Calculated properties

PW91 run on hexagonal VSn₂ (P6₄22), uniaxial strain ∥ [0001]: +1.2% finished: net moment = 0.19 μB/atom
PBEsol run on rhombohedral ScGa₂AlSe₆ (R3) (remark: doubtful) finished: mean electronic relative permittivity = 13.52, long-wavelength refractive index (mean over directions) = 3.677
PBE run on tetragonal BaTiO₃ (P4mm) finished: lattice constant a = 3.996 Å, lattice constant c = 4.227 Å, density = 5.735 g/cm³, mean distance to the nearest neighbour = 2.093 Å; vs measured: a = 4, c = 4.018 Å (diffraction), density = 6.02 g/cm³ (tetragonal, calculated from crystal structure)
PBEsol run on half-Heusler TiCoSb (F-43m) (remark: without LO-TO splitting) finished: top optical phonon = 264 cm-1; vs measured: highest zone-centre phonon = 264 cm⁻¹ (half-Heusler, 300 K, Raman spectroscopy)
PBEsol run on orthorhombic PtSi (Pnma) finished: lattice constant a = 5.573 Å, lattice constant b = 3.610 Å, lattice constant c = 5.923 Å, density = 12.44 g/cm³, mean distance to the nearest neighbour = 2.422 Å, shortest distance from Pt to its first shell of neighbours = 2.422 Å; vs measured: a = 5.93 Å (oP8, on the paper's own axes), density = 12.4 g/cm³ (MnP type)
PET-OMAD-S (machine-learned potential) run on trigonal Hf₄Ta₂CN₅ (P3̄m1) finished: elastic constant C44 = 127.1 GPa, Poisson's ratio (Hill average) = 0.263, longitudinal speed of sound in a polycrystal = 5.640 km/s, transverse speed of sound in a polycrystal = 3.197 km/s, elastic Debye temperature = 473.5 K
r2SCAN+D3(BJ) run on rhombohedral GaBSb₂ (R3m) finished: calculated band gap = 0.00 eV
optB88-vdW run on Ba2ZrTiO6 (P4/mmm) finished: mean electron mass = 0.66 m_e
PBEsol run on orthorhombic PtIr₂Al₆ (Pmmm), (001) plane strained biaxially by -1% finished: lattice constant a = 2.777 Å, lattice constant b = 4.223 Å, lattice constant c = 12.88 Å, density = 8.148 g/cm³, mean distance to the nearest neighbour = 2.532 Å, shortest distance from Pt to its first shell of neighbours = 2.527 Å
PBEsol run on AlGaN2 (R-3m) finished: static permittivity = 30.1
PBEsol run on cubic VO, lattice parameters set to VN values finished: calculated band gap = 0.00 eV
PBEsol run on tetragonal ordered Hf₀.₅Zr₀.₅Se₂ (I4̄m2), uniaxial strain ∥ [001]: +1.5% finished: mean transverse strain = -0.092 %
PBEsol+SOC run on ordered In₀.₅Ga₀.₅S, nanosheet, biaxial in-plane strain ε = -1.5% (remark: doubtful) finished: ionization energy = 6.58 eV
LDA run on hexagonal AgIn (P6̄m2) finished: density of states within about 0.2 eV of the Fermi level = 0.272 states/eV per atom
PBE run on rock-salt NbC (Fm3̄m) finished: density of states within about 0.2 eV of the Fermi level = 0.362 states/eV per atom, mean Fermi velocity = 8.184 10⁵ m/s
PW91 run on NaI (Fm-3m), +1.6% biaxial strain in the (110) plane finished: energy relative to the unstrained cell = 1.457 meV/atom, mean in-plane stress, positive in tension = 0.422 GPa